Simulation summary

According to LDA, BaO<sub>6</sub>PbTi<sub>2</sub> (I4mm) has a volume of 12 Å³ per atom. According to r²SCAN, Al (Fm-3m) has a volume of 16 Å³ per atom. When it is measured, the volume is 16.60 Å³/atom (diffraction).